DFT results

Within PBEsol, quasi-harmonic to first order, cubic YHO [F-43m] is found to have a PBEsol coefficient of linear thermal expansion (CLTE) at 300 K, averaged over the three axes of 8.7 ×10⁻⁶ K⁻¹, a linear thermal expansivity α averaged from 300 K to 1000 K using the PBEsol functional of 11.1 ×10⁻⁶ K⁻¹ and a GGA-PBEsol mean Grüneisen coefficient at 300 K of 1.57.

TaSeF3 [Cmc21] was studied in r²SCAN+rVV10, where its calculated VBM–CBM gap equals 2.21 eV.

Hf₂SnH [I4/mcm, no. 140] was studied in DFT-PBEsol, where its mass per unit volume equals 12.02 g/cm^3 and its DOS at EF equals 0.37 per eV per atom.

SiSeS [I212121] was studied in DFT-r2SCAN, where its electron effective mass equals 0.55 m₀.

Within a learned potential, at 300 K with vibrations, on a structure that the potential relaxed and DFT didn't, BaLa₂O₄ [Fd3̄m, no. 227] is found to have a finite-temperature volume V at 300 K (MLIP, vibrations included) of 20.54 Å^3/atom.

Within r²SCAN+rVV10, LiSrIn2 [P4/mmm] is found to have an atomic volume of 27.3 Å^3/atom.

Within DFT-HSE06, ilmenite AgSbO₃ [R3̄, no. 148] is found to have a calculated VBM–CBM gap of 1.95 eV. In the lab, it shows a band gap of 2.5 eV (ilmenite, ceramic, 300 K, spectroscopic ellipsometry).

Within r²SCAN+rVV10, NbTeI [R3m, no. 160] is found to have a mass per unit volume of 6.90 g/cm^3, a formation energy ΔEcp relative to the most competing phases of 54 meV per atom and a cohesion energy of 4.14 eV atom⁻¹.

Within PBEsol, quasi-harmonic to first order, TbPdP [P6₃/mmc, no. 194] is found to have a PBEsol coefficient of linear thermal expansion (CLTE) at 300 K, averaged over the three axes of 9.7 ×10⁻⁶ K⁻¹, a linear thermal expansivity α averaged from 300 K to 1000 K using the PBEsol functional of 10.3 ×10⁻⁶ K⁻¹, a GGA-PBEsol mean Grüneisen coefficient at 300 K of 1.64 and a PBEsol temperature derivative of pressure at constant volume at 300 K of 3.50 MPa/K.

Sc2Zr2MoTc7 [R3m] was studied in DFT-r2SCAN, where its mass per unit volume equals 8.55 g/cm^3, its formation energy ΔEcp relative to the most competing phases equals 28 meV per atom, its cohesion energy equals 6.04 eV atom⁻¹ and its DOS at EF equals 0.95 per eV per atom.

KSbS2 [C2/c] was studied in derived from perturbation theory for the dielectric response (r²SCAN), where its maximum refractive index n over all polarization directions equals 2.73 and its mean Born effective charge Z* of antimony equals 2.86 e.

Within PBEsol, quasi-harmonic to first order, GdCo₃B₂ [P6/mmm, no. 191] is found to have a PBEsol coefficient of linear thermal expansion (CLTE) at 300 K, averaged over the three axes of 8.2 ×10⁻⁶ K⁻¹, a linear thermal expansivity α averaged from 300 K to 1000 K using the PBEsol functional of 9.6 ×10⁻⁶ K⁻¹, a GGA-PBEsol mean Grüneisen coefficient at 300 K of 1.62, a PBEsol temperature derivative of pressure at constant volume at 300 K of 5.32 MPa/K, an axial thermal expansivity αa at T = 300 K using the PBEsol functional of 4.0 ×10⁻⁶ K⁻¹ and a PBEsol thermal expansion coefficient of lattice parameter b at T = 300 K of 4.0 ×10⁻⁶ K⁻¹.

K₂ZrWO₆ [Fm3̄m, no. 225] was studied in DFT-r2SCAN (remark: without LO-TO splitting), where its top zone-centre optical mode equals 912 cm^-1.

ThPaPt₂ [P2₁/m, no. 11] was studied in DFT-r2SCAN, where its mass per unit volume equals 14.59 g/cm^3, its cohesion energy equals 6.98 eV atom⁻¹ and its DOS at EF equals 0.99 per eV per atom.

Within r²SCAN+rVV10, YZnSbTe [P3m1, no. 156] is found to have a mass per unit volume of 5.52 g/cm^3 and a cohesion energy of 3.54 eV atom⁻¹.

Within r²SCAN+rVV10, Tl₂Pd₃Se₄ [Fmmm, no. 69] is found to have a net magnetization of 0.00 μ_B/atom.

Within DFT-r2SCAN, YPTe [Pnma, no. 62] (remark: without LO-TO splitting) is found to have a top zone-centre optical mode of 398 cm^-1.

Ba2NiH6 [C2/m] was studied in G₀W₀@r²SCAN, before the exciton, where its calculated G₀W₀ quasiparticle gap (excitonic effects neglected) equals 2.98 eV.

CoOsP₆ [C2/m, no. 12] was studied in DFT-PBE, where its mass per unit volume equals 5.82 g/cm^3, its formation energy ΔEcp relative to the most competing phases equals 86 meV per atom, its cohesion energy equals 4.71 eV atom⁻¹ and its DOS at EF equals 0.36 per eV per atom.

Within r²SCAN+rVV10, Li₃Sn₂Cl₇ [P1, no. 1] is found to have an εs of 35.1.

Within DFT-PBEsol, Ca₃MgCd₄Zn₂ [P4/mbm, no. 127] (wavelength: 633, thickness: 10) is found to have a yellowness (b*) of 4, a CIE 1976 a,b chroma of 4, a flat-surface absorptance averaged over the solar spectrum of 30 %, a luminous transmittance in daylight (10 nm film) of 26 %, a width of the spectral range with hyperbolic behavior of 0.00 eV and a polarised reflectance contrast ΔR at 633 nm of 6 points.

Within DFT-r2SCAN, Zr₅Sn [Cmmm, no. 65] is found to have an atomic volume of 22.7 Å^3/atom.

Cu2MgTe2 [P-3m1] was studied in DFT-PBE, where its mass per unit volume equals 6.06 g/cm^3, its formation energy ΔEcp relative to the most competing phases equals 103 meV per atom and its cohesion energy equals 2.95 eV atom⁻¹.

Within phonons alone in r²SCAN, at 300 K, Sr₄InGe₃ [Imm2, no. 44] is found to have an electronic mean free path ℓ at T = 300 K calculated with r²SCAN of 10.0 nm.